Calculated properties

crystal; space group; system; functional; computed VBM–CBM gap [eV]; lab value
ordered Ga1.5Al0.5NAs; #160; -; DFT-r2SCAN; 0.00; -
ordered MgHf0.5Zr0.5N2; #10; +1.2% biaxial strain in the (010) plane; DFT-r2SCAN; 1.47; -
α-ZnP2; P43212; -; r2SCAN+D3(BJ); 1.64; band gap 2.18 eV (single crystal, 293 K)
Pt1 Ru1; #166; -; DFT-HSE06; 0.00; -
Pt2LiB; P-3m1; -; mBEEF; 0.00; -
Ba1 F6 Si1; #166; -; DFT-HSE06; 10.16; -
ordered Mg0.375Hg0.125Zn0.5Se; #156; -; PBE0-1/3; 2.78; -
Ba2 Cd1 In1; #225; on the lattice of Ba2ZnIn; DFT-HSE06; 0.00; -
ordered Mg0.2Hg0.4Zn0.4Se; #119; -; HISS; 1.49; -
Cu2 Mg3 Ni1 Y6; #65; -; vdW-DF3-opt2; 0.00; -
Hf1 N2 Y2; #12; -; optB86b-vdW; 0.00; -
Al2 As5 B2 In1; #8; -; r2SCANh; 1.10; -
ordered In0.5Ga0.5P0.5Sb0.5; #25; +1% biaxial strain in the (100) plane; DFT-HSE06; 0.19; -
Al1 Rh3; #221; on the lattice of Rh3Ga; HSEsol+SOC; 0.00; -
LiHSe; Cc; +0.8% uniaxial strain along [001]; DFT-PBEsol; 2.63; -
Cd2SnSiAs4; I-4; -; DFT-HSE06; 0.85; -